First-principles data

PBE gives MoTaN2 (space group No. 187) a DOS near EF (about ±0.2 eV) of 0.408 states/eV per atom.
AM05 gives Ni2Th (space group No. 227) a DOS near EF (about ±0.2 eV) of 0.966 states/eV per atom, a VRH shear modulus G of 48.55 GPa, a Young's modulus E in the Hill approximation of 131.0 GPa, a c11 of 195.3 GPa, a c12 of 119.1 GPa and a c44 of 57.07 GPa.
PBE predicts that ZrMoN2 (space group No. 194) (in the MoRuN2 lattice) (remark: doubtful) has a DOS near EF (about ±0.2 eV) of 0.319 states/eV per atom.
PBEsol predicts that GaB2N2Sb (space group No. 156) has a DOS near EF (about ±0.2 eV) of 0.164 states/eV per atom.
PBEsol predicts that ordered Hf0.5Ti0.5Si2 (space group No. 38) has a DOS near EF (about ±0.2 eV) of 0.238 states/eV per atom.
WC gives Mo7Ag (space group C2/m) (+2% biaxial strain in the (001) plane) a DOS near EF (about ±0.2 eV) of 0.696 states/eV per atom.
PBEsol+U predicts that Mn2EuSb2 (space group No. 156) (P = 6 GPa) (remark: doubtful) has a DOS near EF (about ±0.2 eV) of 0.382 states/eV per atom and a spin polarization near the Fermi level of 12.52 %.
Experiment gives Mn2BaP2 (ThCr2Si2-type tetragonal, I4/mmm) an ordered moment of 4.2 μB (powder, for Mn, neutron diffraction). LDA predicts that Mn2BaP2 (space group No. 164) has a DOS near EF (about ±0.2 eV) of 0.781 states/eV per atom, a spin polarization near the Fermi level of -9.47 % and a largest local magnetic moment (spin contribution) of 1.415 Bohr magnetons.
optB88-vdW gives Ni3PdFe3Mn (space group No. 99) a DOS near EF (about ±0.2 eV) of 0.770 states/eV per atom, a spin polarization near the Fermi level of -52.87 % and a largest local magnetic moment (spin contribution) of 3.425 Bohr magnetons.
PBEsol predicts that GaGe (space group I-4m2) (on the lattice of SnGe) has a DOS near EF (about ±0.2 eV) of 0.579 states/eV per atom.
r2SCAN+rVV10 predicts that PtTaS4 (space group No. 10) has a DOS near EF (about ±0.2 eV) of 0.544 states/eV per atom.
In experiments on NiFe (alloy, Fm-3m), the ordered moment is 2.6 μB (for Fe, neutron diffuse scattering). PBEsol predicts that NiFe (space group Pm-3m) has a DOS near EF (about ±0.2 eV) of 1.597 states/eV per atom, a mean Fermi speed of 2.603 10⁵ m/s, a spin polarization near the Fermi level of -79.15 % and a largest local magnetic moment (spin contribution) of 2.725 Bohr magnetons.
LAK gives beta-tungsten monoboride a DOS near EF (about ±0.2 eV) of 0.352 states/eV per atom and a mean Fermi speed of 7.285 10⁵ m/s.
PBEsol gives Ru (space group Im-3m) a DOS near EF (about ±0.2 eV) of 1.901 states/eV per atom, a mean Fermi speed of 3.794 10⁵ m/s and an energy relative to hcp of 660.4 meV atom⁻¹.
PBE+D3(BJ) gives In2Se (space group I4/mmm) a DOS near EF (about ±0.2 eV) of 0.168 states/eV per atom and a mean Fermi speed of 5.308 10⁵ m/s.
WC predicts that CuAl3 (space group Pm-3m) has a DOS near EF (about ±0.2 eV) of 0.349 states/eV per atom and a mean Fermi speed of 12.90 10⁵ m/s.
PBEsol gives Co2YGe2 (space group No. 139) a DOS near EF (about ±0.2 eV) of 0.627 states/eV per atom.
PBEsol predicts that CrVTaC (space group No. 164) (P = 12 GPa) has a DOS near EF (about ±0.2 eV) of 0.670 states/eV per atom.
PBE gives SnVS4 (space group No. 164) (remark: doubtful) a DOS near EF (about ±0.2 eV) of 0.310 states/eV per atom and a spin polarization near the Fermi level of 91.90 %.
vdW-DF2 predicts that Hf2Ba2SiCl5 (space group No. 71) (remark: doubtful: it relaxed to a cell whose proportions differ from the given one's by over 8%) has a DOS near EF (about ±0.2 eV) of 0.306 states/eV per atom.
PBEsol gives Ga2NSb (space group P3m1) a DOS near EF (about ±0.2 eV) of 0.389 states/eV per atom and a mean Fermi speed of 6.170 10⁵ m/s.
PBEsol gives ZnP3 (space group No. 166) a DOS near EF (about ±0.2 eV) of 0.513 states/eV per atom.
r2SCAN+rVV10 predicts that Nb2CAs MAX phase (space group No. 194) (+2.4% (0001) biaxial strain, out-of-plane dimension fixed) has a DOS near EF (about ±0.2 eV) of 0.328 states/eV per atom.
PBE gives Pb4Pd (space group No. 68) (+1% [010] uniaxial strain, lateral dimensions fixed) (remark: doubtful) a DOS near EF (about ±0.2 eV) of 0.488 states/eV per atom.